Simulation summary

PBE gives MnFe₂PtGe₂ in P3m1, no. 156 (remark: doubtful: it includes the strain energy of another functional's geometry) a formation energy from the elements of -0.06 eV atom⁻¹.

PBEsol predicts that M-YTaO₄ has a formation energy from the elements of -3.37 eV atom⁻¹. As measured, it has a formation enthalpy of -2067 kJ/mol (powder, 298 K, oxide melt solution calorimetry).

vdW-DF gives ZrRuC in P-62m (remark: doubtful: it includes the strain energy of another functional's geometry) a formation energy from the elements of -0.33 eV atom⁻¹.

MACE-MPA-0 (machine-learned potential) predicts that HfTe₂ in P-3m1, no. 164 (remark: doubtful: it includes the strain energy of another functional's geometry) has a formation energy from the elements of -0.83 eV atom⁻¹.